Within DFT (r2SCAN), Fe5CuAl6 (Cmmm) is found to have a shear modulus G of 79.3 GPa, an elastic modulus (E) of 199 GPa, a Poisson's ratio (μ) of 0.26, a calculated density of 5.48 g/cc, a modulus of hydrostatic compression of 136 GPa and a universal anisotropy of 1.1. CrMnS₄Zn (Imma) was studied in DFT (r2SCAN), where its shear modulus G equals 31.8 GPa, its elastic modulus (E) equals 85.2 GPa, its Poisson's ratio (μ) equals 0.34, its calculated density equals 3.93 g/cc, its modulus of hydrostatic compression equals 89.4 GPa and its universal anisotropy equals 1.7. SrZr(AsO4)2 (C2/m) was studied in DFT (r2SCAN), where its shear modulus G equals 36.2 GPa, its elastic modulus (E) equals 89.3 GPa, its Poisson's ratio (μ) equals 0.23, its calculated density equals 4.22 g/cc, its modulus of hydrostatic compression equals 46.0 GPa and its universal anisotropy equals 1.5. Within r2SCAN+U, FMn₆O₁₁ (Amm2) is found to have a shear modulus G of 106 GPa, an elastic modulus (E) of 274 GPa, a Poisson's ratio (μ) of 0.29, a calculated density of 5.08 g/cc, a modulus of hydrostatic compression of 221 GPa and a universal anisotropy of 1.9. AlMg₈ (I4/mmm) was studied in DFT (r2SCAN), where its shear modulus G equals 25.2 GPa, its elastic modulus (E) equals 63.2 GPa, its Poisson's ratio (μ) equals 0.25, its calculated density equals 1.87 g/cc, its modulus of hydrostatic compression equals 42.7 GPa and its universal anisotropy equals 0.22. Within DFT (r2SCAN), CoCuP₂Sr₂ (P-6m2) is found to have a shear modulus G of 46.0 GPa, an elastic modulus (E) of 113 GPa, a Poisson's ratio (μ) of 0.22, a calculated density of 4.79 g/cc, a modulus of hydrostatic compression of 67.8 GPa and a universal anisotropy of 0.13. Within r2SCAN+rVV10, GeI₂ (P6₃mc) is found to have a shear modulus G of 10.2 GPa, an elastic modulus (E) of 25.8 GPa, a Poisson's ratio (μ) of 0.26, a calculated density of 5.08 g/cc, a modulus of hydrostatic compression of 17.2 GPa and a universal anisotropy of 1.1. CGaLaY₂ (P4/mmm) was studied in DFT (r2SCAN), where its shear modulus G equals 54.7 GPa, its elastic modulus (E) equals 131 GPa, its Poisson's ratio (μ) equals 0.19, its calculated density equals 5.36 g/cc, its modulus of hydrostatic compression equals 71.0 GPa and its universal anisotropy equals 0.16. CF₂Y₂ (P-3m1) was studied in DFT (r2SCAN), where its shear modulus G equals 74.8 GPa, its elastic modulus (E) equals 187 GPa, its Poisson's ratio (μ) equals 0.25, its calculated density equals 5.15 g/cc, its modulus of hydrostatic compression equals 124 GPa and its universal anisotropy equals 0.21. Ag₂AlY₄Zn (R-3m) was studied in DFT (r2SCAN), where its shear modulus G equals 30.1 GPa, its elastic modulus (E) equals 78.8 GPa, its Poisson's ratio (μ) equals 0.31, its calculated density equals 5.82 g/cc, its modulus of hydrostatic compression equals 68.9 GPa and its universal anisotropy equals 0.95. Within DFT (r2SCAN), PdSmSn (Pnma) is found to have a shear modulus G of 39.6 GPa, an elastic modulus (E) of 104 GPa, a Poisson's ratio (μ) of 0.32, a calculated density of 9.09 g/cc, a modulus of hydrostatic compression of 94.4 GPa and a universal anisotropy of 0.23. Within DFT (r2SCAN), Nb3PdAu (I4mm) is found to have a shear modulus G of 61.7 GPa, an elastic modulus (E) of 167 GPa, a Poisson's ratio (μ) of 0.35, a calculated density of 11.2 g/cc, a modulus of hydrostatic compression of 188 GPa and a universal anisotropy of 0.28. Au₄Mg₂YZr (P4/mmm) was studied in DFT (r2SCAN), where its shear modulus G equals 28.7 GPa, its elastic modulus (E) equals 79.0 GPa, its Poisson's ratio (μ) equals 0.38, its calculated density equals 10.8 g/cc, its modulus of hydrostatic compression equals 107 GPa and its universal anisotropy equals 0.35. AlMn₃Zr₂ (C2/m) was studied in DFT (r2SCAN), where its shear modulus G equals 78.7 GPa, its elastic modulus (E) equals 182 GPa, its Poisson's ratio (μ) equals 0.16, its calculated density equals 6.11 g/cc, its modulus of hydrostatic compression equals 89.0 GPa and its universal anisotropy equals 0.05. Bi₂O₅Si (C2/c) was studied in DFT (r2SCAN), where its shear modulus G equals 31.3 GPa, its elastic modulus (E) equals 76.7 GPa, its Poisson's ratio (μ) equals 0.23, its calculated density equals 7.43 g/cc, its modulus of hydrostatic compression equals 43.9 GPa and its universal anisotropy equals 1.5. When Bi2O5Si (monoclinic ferroelectric, Cc) is measured, the bulk modulus is 69 GPa (300 K, high-pressure synchrotron powder XRD). BaCuMnTe₃ (Cmcm) was studied in r2SCAN+rVV10, where its shear modulus G equals 14.5 GPa, its elastic modulus (E) equals 38.9 GPa, its Poisson's ratio (μ) equals 0.35, its calculated density equals 6.37 g/cc, its modulus of hydrostatic compression equals 41.4 GPa and its universal anisotropy equals 2.0.